{"compound": "Mn2Ge (manganese germanide)", "space_group": "P63/mmc, hexagonal", "system": "-0.5% biaxial strain in the (0001) plane", "method": "r2SCAN+SOC", "net magnetization [Bohr magnetons per atom]": 2.13}
{"compound": "Tl2MnSnSe4 (thallium manganese tin selenide)", "space_group": "I-42m, tetragonal", "method": "DFT-LDA", "net magnetization [Bohr magnetons per atom]": 0.00}
{"compound": "BaNi2Sn2O7 (barium nickel tin oxide)", "space_group": "I4/mmm, tetragonal", "method": "DFT-LDA", "remark": "not the ground state", "net magnetization [Bohr magnetons per atom]": 0.24}
{"compound": "MnHfSb2 (manganese hafnium antimonide)", "space_group": "P-3m1, trigonal", "method": "DFT (PBEsol)", "net magnetization [Bohr magnetons per atom]": 0.80}
{"compound": "ZrV2S2Se4", "space_group": "C2", "method": "r2SCAN+rVV10", "net magnetization [Bohr magnetons per atom]": 0.24}
{"compound": "MnAu5 intermetallic", "space_group": "P-62m, hexagonal", "method": "r2SCAN meta-GGA", "net magnetization [Bohr magnetons per atom]": 0.75}
{"compound": "Zr3Pt6Fe2Co intermetallic", "space_group": "C2/m, monoclinic", "method": "r2SCAN meta-GGA", "net magnetization [Bohr magnetons per atom]": 0.43}
{"compound": "CdHgMn2Te4 (cadmium mercury manganese telluride)", "space_group": "P3m1, trigonal", "method": "PBEsol+SOC", "remark": "not the ground state", "net magnetization [Bohr magnetons per atom]": 1.25}
{"compound": "titanium nitride", "space_group": "P-6m2, hexagonal", "method": "TPSS", "remark": "doubtful", "net magnetization [Bohr magnetons per atom]": 0.23}
{"compound": "WHfMoO6", "space_group": "P312", "method": "DFT-LDA", "net magnetization [Bohr magnetons per atom]": 0.00}
{"compound": "L12 CrPt3", "space_group": "Pm-3m", "system": "+0.75% biaxial strain in the (001) plane", "observed": "unstrained Cr0.25Pt0.75 (Pm-3m): saturation moment per atom = 0.63 μB (spontaneous magnetization)", "method": "r2SCAN meta-GGA", "net magnetization [Bohr magnetons per atom]": 0.76}
{"compound": "cubic perovskite FeBaO3", "system": "-1.2% biaxial strain in the (111) plane", "observed": "unstrained FeBaO3 (cubic perovskite, Pm-3m): saturation moment per atom = 0.7 μB (powder, in a saturating field, magnetisation)", "method": "DFT-LDA", "net magnetization [Bohr magnetons per atom]": 0.68}